DFT results

ZnSrSi3 (I4mm), constrained to the SrAuSi3 lattice / PBE (remark: without LO-TO splitting) / top optical phonon 339 cm⁻¹
alpha-cristobalite silica (P41212), (001) biaxial strain, ε = +0.75% / PBEsol (remark: without LO-TO splitting) / top optical phonon 1187 cm⁻¹ [observed: unstrained SiO2 (P41212): highest zone-centre phonon 1196 cm⁻¹ (powder, infrared spectroscopy)]
rhombohedral barium titanate (R3m), (0001) plane strained biaxially by +2%, remaining dimensions unchanged / PBE (remark: without LO-TO splitting) / top optical phonon 545 cm⁻¹ [observed: unstrained BaTiO3 (R3m): highest zone-centre phonon 522 cm⁻¹ (single crystal, Raman scattering)]
ordered Cd0.25Zn0.25Hg0.5Te (P-42m), uniaxially strained by +2% along [001] / Stillinger-Weber (force field) (remark: without LO-TO splitting) / top optical phonon 247 cm⁻¹
RhCoAl2 (P4/mmm), +1.5% uniaxial strain along [100] / PBE (remark: without LO-TO splitting) / top optical phonon 367 cm⁻¹
SrGaSnH (P3m1) / MACE-MPA-0 (machine-learned potential) (remark: without LO-TO splitting) / top optical phonon 1130 cm⁻¹
Ni2PrSi3 (P6/mmm) / PET-OMat-S (machine-learned potential) (remark: without LO-TO splitting) / top optical phonon 390 cm⁻¹
gallium antimonide (P4/mmm), P = 3 GPa / PBEsol (remark: without LO-TO splitting) / top optical phonon 123 cm⁻¹ [observed: GaSb (F-43m): highest zone-centre phonon 226 cm⁻¹ (by Raman scattering, on a bulk sample)]
Zn2SeTe (P3m1), +1.5% biaxial strain in the (11-20) plane / Stillinger-Weber (force field) (remark: without LO-TO splitting) / top optical phonon 310 cm⁻¹
gallium phosphide (R-3m), (11-20) plane strained biaxially by +1%, remaining dimensions unchanged / PBEsol (remark: without LO-TO splitting) / top optical phonon 446 cm⁻¹ [observed: unstrained GaP (F-43m): highest zone-centre phonon 366 cm⁻¹ (300 K, infrared reflectivity)]
rocksalt scandium nitride / PBEsol (remark: without LO-TO splitting) / top optical phonon 305 cm⁻¹ [observed: ScN (Fm-3m): highest zone-centre phonon 340.7 cm⁻¹ (film, spectroscopic ellipsometry)]
Bi2CuNi3 (P-6m2) / MACE-MPA-0 (machine-learned potential) (remark: without LO-TO splitting) / top optical phonon 164 cm⁻¹
AuZnAl (F-43m) / PBEsol (remark: without LO-TO splitting) / top optical phonon 235 cm⁻¹
SnSiGe (Cm), (100) biaxial strain, ε = +0.8% / SevenNet-l3i5 (machine-learned potential) (remark: without LO-TO splitting) / top optical phonon 347 cm⁻¹
indium monotelluride (P63/mmc), (0001) biaxial strain, ε = -1.2% / PBE+D3 (remark: without LO-TO splitting) / top optical phonon 211 cm⁻¹
Zn3S2Te (P3m1) / PET-OMAD-S (machine-learned potential) (remark: without LO-TO splitting) / top optical phonon 330 cm⁻¹
CsPbCl2Br (P4/mmm), -3% uniaxial strain along [100], other dimensions held / PBE (remark: without LO-TO splitting) / top optical phonon 153 cm⁻¹
cadmium germanium nitride (R3m) / PET-MAD-S 1.6 (machine-learned potential) (remark: without LO-TO splitting) / top optical phonon 847 cm⁻¹
selenium (P3121), P = 1.5 GPa / PBE+D3(BJ) (remark: without LO-TO splitting) / top optical phonon 201 cm⁻¹ [observed: Se (trigonal, P3121) at ambient pressure: highest zone-centre phonon 237 cm⁻¹ (A1 mode, Raman scattering)]
rocksalt sodium chloride (Fm-3m) / PBE (remark: without LO-TO splitting) / top optical phonon 152 cm⁻¹ [observed: NaCl (Fm-3m): highest zone-centre phonon 164 cm⁻¹ (film, far-infrared transmission)]
ordered AgTa0.5Nb0.5O3 (R-3) / SevenNet-0 (machine-learned potential) (remark: without LO-TO splitting) / top optical phonon 892 cm⁻¹
Cu2O (Pn-3m), +2.4% biaxial strain in the (110) plane / PBE (remark: without LO-TO splitting) / top optical phonon 608 cm⁻¹ [observed: unstrained Cu2O (cuprite, Pn-3m): highest zone-centre phonon 605 cm⁻¹ (single crystal, infrared reflectance with Kramers-Kronig transformation)]
ordered WS1.5Se0.5 (P-3m1), (0001) biaxial strain, ε = +1.2% / PBE+D3(BJ) (remark: without LO-TO splitting) / top optical phonon 427 cm⁻¹
ordered HgSe0.25Te0.75 (P3m1) / PET-OMAD-S (machine-learned potential) (remark: without LO-TO splitting) / top optical phonon 161 cm⁻¹